Simulation summary

Compound	Symmetry	System	Method	Result	expt.
CdTe (cadmium telluride)	-	+2.25% biaxial strain in the (111) plane	PBEsol	calculated minimum vertical band gap 0.493 eV	unstrained CdTe (sphalerite, F-43m): band gap = 1.5 eV (at Γ)
trigonal Bi2SrO6	P-31m	-	PBE	mean atomic volume 16.6 A^3/atom	volume = 15.77 Å³/atom (diffraction)
cubic WSi	Pm-3m	-	r2SCAN	mean atomic volume 14.1 A^3/atom	-
CsCl-type RuSc	-	-	PBE	mean atomic volume 16.5 A^3/atom	volume = 16.43 Å³/atom (diffraction)